First-principles data

When Ba2YGaTe5 (space group Cmc21) is calculated with rev-vdW-DF2, the formation energy is -1.34 eV per atom.

When TmPO4 (space group I41/amd) is calculated with optB86b-vdW (remark: 4f levels left out), the computed least direct gap is 6.09 eV.

When lutetium cobalt carbide (LuCoC₂) (space group Amm2) is calculated with r²SCAN+D4, the formation energy is -0.38 eV per atom.

When VNi3 (I4/mmm) is measured, a = 3.55 Å (TiAl3 type (DO22)). We ran rev-vdW-DF2 on D022 VNi₃ and found that its lattice constant a is 3.506 Å and its lattice constant c is 7.167 Å.

Experimentally, MnTe2 (Pa-3) has an ordered moment of 5 μB (cubic, for Mn, 4.2 K). We ran revTPSS on pyrite-type manganese ditelluride and found that its spin moment of Mn is 3.19 μB.

Experimentally, LiZnN (F-43m) has a formation enthalpy of -137 kJ/mol, or -0.475 eV/atom (powder, high-temperature oxide melt drop solution calorimetry). When lithium zinc nitride (LiZnN) (space group F-43m) is calculated with PBE+D3, the formation energy is -0.37 eV per atom.

Experiment gives TlCl (Pm-3m) a static permittivity of 31.9 (cubic, at 2 MHz). When thallium chloride (TlCl) (space group Pm-3m) is calculated with r²SCANh, the static dielectric constant is 62.7.

When gadolinium silver germanide (GdAgGe) (space group P-62m) is calculated with vdW-DF3-opt2, the spin moment of Gd is 6.95 μB.

Experimentally, BaCO3 (Pnma) has a volume of 15.22 Å³/atom (diffraction). We ran rVV10 on witherite (barium carbonate) (space group Pnma) and found that its volume is 15.3 Å³ per atom.

When triclinic copper tungstate is calculated with BLYP, the isotropic shear modulus is 32.2 GPa, the isotropic Young's modulus is 81.7 GPa, the isotropic Poisson's ratio is 0.267, the elastic constant C11 is 120 GPa, the elastic constant C12 is 75.3 GPa and the elastic constant C13 is 69.8 GPa.

In experiments on SnSe2 (P-3m1), the band gap is 1.03 eV (CdI2 type, single crystal, 77 K, indirect, forbidden transitions, phonon energy ignored, optical absorption edge). When CdI2-type tin diselenide is calculated with revPBE (remark: it relaxed far from the starting structure), the computed band gap is 0.83 eV.

As measured, InSb2S4Cl (C2/m) has a band gap of 1.8 eV (UV-vis diffuse reflectance). When InSb2S4Cl (space group C2/m) (on the r2SCAN+rVV10 structure) is calculated with B3LYP, the computed least direct gap is 2.66 eV.

In the lab, LaAl2 (Fd-3m) shows a formation enthalpy of -151 kJ/mol (cubic, 298 K). We ran r²SCAN+D4 on cubic Laves phase lanthanum dialuminide (space group Fd-3m) and found that its formation energy is -0.54 eV per atom.

Experiment gives Ag2SO4 (Fddd) a volume of 13.40 Å³/atom (diffraction). When thenardite-type silver sulfate is calculated with hybrid DFT (HSE06), the volume is 14.2 Å³ per atom.

We ran r²SCAN0 on ReO3-type scandium fluoride and found that its computed least direct gap is 10.69 eV.

We ran LAK on potassium metaborate (KBO₂) (space group R-3c) and found that its computed least direct gap is 4.64 eV.

Measurements on Pd2HfAl (Fm-3m) find a Debye temperature of 177 K (cubic Heusler, calorimetric, heat capacity). We ran vdW-DF2 on L21 Pd₂HfAl and found that its longitudinal speed of sound is 3.86 km/s, its transverse speed of sound is 1.08 km/s and its Debye temperature is 141 K.

When La4Ni3O10 (space group Cmce) is calculated with DFT-PBE (remark: in its own antiferromagnetic order), the net magnetic moment is 0.00 μB per atom.

When Nd2Ti2O7 (P21) is measured, a = 7.675, b = 5.466, c = 13.005 Å (monoclinic layered perovskite, ceramic, X-ray diffraction, on the paper's own axes). When Nd2Ti2O7 (space group P21) is calculated with r²SCANh, the lattice constant a is 7.655 Å, the lattice constant b is 5.477 Å, the lattice constant c is 13.075 Å and the cell angle β is 98.49 degrees.

We ran evGW0 on Ba2ZrS4 (space group I4/mmm) (on the r2SCAN+rVV10 structure) and found that its computed band gap is 1.95 eV.

When BaF2 (Fm-3m) is measured, the electronic permittivity is 2.09. We ran HSEsol on cubic barium fluoride (space group Fm-3m) and found that its electronic permittivity is 2.25.

In the lab, Cr3Si (Pm-3n) shows a = 4.558 Å (cubic). When Cr3Si (space group Pm-3n) is calculated with DFT (r2SCAN), the lattice constant a is 4.509 Å.

When lanthanum oxytelluride (La₂O₂Te) (space group I4/mmm) is calculated with HSEsol, the formation energy is -3.24 eV per atom.

When Li2S (Fm-3m) is measured, the formation enthalpy is -441 kJ/mol, or -1.52 eV/atom (298 K). We ran rVV10 on cubic lithium sulfide and found that its formation energy is -1.44 eV per atom.

As measured, LiGaO2 (Pna21) has a volume of 10.75 Å³/atom (diffraction). When beta-lithium gallate is calculated with optB86b-vdW, the volume is 10.9 Å³ per atom.

Measurements on NiB (Cmcm) find a = 2.925, b = 7.396, c = 2.966 Å (diffraction, on the paper's own axes). We ran optB88-vdW on NiB (space group Cmcm) and found that its lattice constant a is 2.982 Å, its lattice constant b is 7.343 Å and its lattice constant c is 2.976 Å.

When Na2 O12 Se4 Zn3 (space group C2/c) (r2SCAN-optimized structure) is calculated with G₀W₀@r²SCAN, the computed least direct gap is 6.44 eV.

Experiment gives UO2 (Fm-3m) an ordered moment of 1.8 μB (for U, neutron diffraction). When uranium dioxide (UO₂) (space group Fm-3m) is calculated with MS2, the spin moment of U is 1.61 μB.

We ran RPBE on the Zr-Au compound ZrAu₂ (space group I4/mmm) and found that its spin moment of Zr is 0.16 μB.

Measurements on LaOCl (P4/nmm) find a volume of 19.46 Å³/atom (diffraction). We ran RPBE on tetragonal lanthanum oxychloride and found that its volume is 20.9 Å³ per atom.

In experiments on YAsO4 (I41/amd), the volume is 12.40 Å³/atom (diffraction). When zircon-type YAsO4 (space group I41/amd) is calculated with r²SCAN0, the volume is 12.9 Å³ per atom.

We ran optB88-vdW on B2 O10 Pb4 S1 (space group P2₁/c) and found that its formation energy is -1.82 eV per atom.